Computed values

With MACE-MPA-0 (machine-learned potential), we obtain for Al₂Ga₄NAs₅ in P3m1, trigonal a polycrystalline shear modulus in the Voigt-Reuss-Hill approximation of 27.39 GPa, a Young's modulus (Voigt–Reuss–Hill average) of 73.13 GPa, a second-order elastic constant C11 of 108.6 GPa, a second-order elastic constant C12 of 64.66 GPa, a second-order elastic constant C13 of 46.05 GPa and a second-order elastic constant C33 of 134.2 GPa. With DFT (r2SCAN), we obtain for rocksalt vanadium carbide (+2% biaxial strain parallel to (001)) a cell volume per atom of 9.2 Å3/atom. Measurements on unstrained VC (Fm-3m) find a volume of 9.14 Å³/atom (diffraction). With DFT (PBEsol), we obtain for Zr₃N in R-3c, rhombohedral (-1.5% biaxial strain parallel to (0001)) a cell volume per atom of 17.4 Å3/atom. With DFT (PBE), we obtain for rutile tin dioxide a computed Eg^dir of 1.084 eV. Experimentally, it has a band gap of 3.6 eV (n-type).